Q: What does DFT (PBEsol) give for Fe3Zn4 [C2/m]?
A: The magnetic moment is 0.91 μB per atom.

Q: What does DFT (r2SCAN) give for barium monoferrite (BaFe2S4) ((001) biaxial strain, ε = +0.8%)?
A: The magnetic moment is 0.00 μB per atom.

Task: estimate the DFT (PBE) result for Ta2V3C5 [P-6m2, no. 187] (cell parameters taken from Ta2Nb3C5).
Answer: magnetic moment 0.28 μB per atom

Q: What does PW91 give for fcc Co ((001) biaxial strain, ε = +2.4%)?
A: The magnetic moment is 1.67 μB per atom.
In the lab, unstrained Co (fcc, Fm-3m) shows a saturation moment per atom of 1.751 μB (extrapolated from measurements above the hcp-fcc transformation).

Task: estimate the r2SCAN+rVV10 result for VTaSe4 [Cmmm, no. 65].
Answer: magnetic moment 0.31 μB per atom

Task: estimate the DFT (LDA) result for BaCo2AsPO8 [R3] (-3% biaxial strain in the (0001) plane, other dimensions held).
Answer: magnetic moment 0.46 μB per atom

Task: estimate the DFT (r2SCAN) result for Mn6RuPtN2 [P4/mmm, no. 123] ((001) biaxial strain, ε = +1.5%).
Answer: magnetic moment 1.91 μB per atom

Q: What does PBE+U give for SrLa2Co2O7 [Cm, no. 8]?
A: The magnetic moment is 0.50 μB per atom.

Task: estimate the TPSS result for Cu2CoSnSe4 [C2, no. 5].
Answer: magnetic moment 0.00 μB per atom

Q: What does DFT (PBEsol) give for Fe2MnPtNi4 [Pmm2] (remark: not the ground state)?
A: The magnetic moment is 1.45 μB per atom.

Q: What does DFT (PBE) give for GdGaAl2O6 [R3, no. 146] (cell parameters taken from InGaAl2O6)?
A: The magnetic moment is 0.70 μB per atom.

Q: What does AM05 give for CaY2CrO6 [R-3] (-1% biaxial strain in the (0001) plane)?
A: The magnetic moment is 0.20 μB per atom.

Task: estimate the LDA (VWN) result for B2 CoAl [Pm-3m] (on the lattice of CoFe).
Answer: magnetic moment 0.00 μB per atom

Task: estimate the DFT (r2SCAN) result for Sr2ZrRuO6 [I4/m, no. 87] ((001) biaxial strain, ε = -4.5%).
Answer: magnetic moment 0.20 μB per atom

Task: estimate the PBE+U result for Na4Cr3FeO8 [C2, no. 5].
Answer: magnetic moment 0.12 μB per atom

Q: What does DFT (PBEsol) give for Mn3TeO6 [R-3, no. 148] (+1% [11-20] uniaxial strain)?
A: The magnetic moment is 1.50 μB per atom.

Task: estimate the DFT (LDA) result for BiFeO3 [R3c, no. 161] ((0001) biaxial strain, ε = -0.5%) (remark: not the ground state).
Answer: magnetic moment 0.62 μB per atom
Experiment gives BiFeO3 (perovskite) a saturation moment per atom of 0.01 μB (in a saturating field, 5 K, weak ferromagnetism of canted antiferromagnet, epitaxial film, SQUID magnetometry).

Task: estimate the DFT (LDA) result for VSSe [P3m1, no. 156] ((0001) biaxial strain, ε = +2%).
Answer: magnetic moment 0.21 μB per atom

Q: What does LDA+U give for BaLaCo2O6 [P4/mmm, no. 123] (AFM, alternating (001) planes) (remark: doubtful)?
A: The magnetic moment is 0.00 μB per atom.
In experiments on Ba0.5La0.5CoO3 (P4/mmm), the saturation moment per atom is 0.4 μB (5 K, SQUID magnetometry).

Task: estimate the DFT (PBE) result for CrPtS4 [P2/m, no. 10] (+0.75% [001] uniaxial strain).
Answer: magnetic moment 0.41 μB per atom

Q: What does DFT (PBEsol) give for CrNbO4 [I-4m2, no. 119] ((001) biaxial strain, ε = +1%)?
A: The magnetic moment is 0.49 μB per atom.

Task: estimate the PBE+D3(BJ) result for PrBiTe2Cl2 [P4mm].
Answer: magnetic moment 0.33 μB per atom

Task: estimate the DFT (LDA) result for FeF2 [P4_2/mnm, no. 136] (+2% [110] uniaxial strain) (remark: not the ground state).
Answer: magnetic moment 1.33 μB per atom
In experiments on FeF2 (amorphous), the saturation moment per atom is 1.3 μB (film, approximate; saturated at high field, below 21 K, magnetization).

Task: estimate the DFT (r2SCAN) result for PbRuO3 [Pm-3m, no. 221] (under 5 GPa).
Answer: magnetic moment 0.42 μB per atom

Task: estimate the DFT (PBE) result for cubic PbVO3 [Pm-3m, no. 221] (AFM, alternating (111) planes).
Answer: magnetic moment 0.00 μB per atom

Task: estimate the DFT (r2SCAN) result for LaYNi2O6 [Pmc2_1, no. 26].
Answer: magnetic moment 0.20 μB per atom

Q: What does DFT (PBEsol) give for Cu2MgWO6 [R3, no. 146]?
A: The magnetic moment is 0.20 μB per atom.

Task: estimate the MS2 result for hexagonal FeSe.
Answer: magnetic moment 1.16 μB per atom

Q: What does DFT (r2SCAN) give for NaCr4Mn3O12 [Im-3]?
A: The magnetic moment is 1.10 μB per atom.

Q: What does DFT (PBEsol) give for VTa2NbO8 [Cmm2, no. 35]?
A: The magnetic moment is 0.27 μB per atom.

Task: estimate the DFT (PBEsol) result for MnCo3 [Pmmm, no. 47] (remark: doubtful).
Answer: magnetic moment 0.32 μB per atom
When Co0.75Mn0.25 (alloy, Fm-3m) is measured, the saturation moment per atom is 0.5 μB (magnetisation).

Q: What does DFT (r2SCAN) give for IrCo2Ni [P3m1, no. 156]?
A: The magnetic moment is 1.27 μB per atom.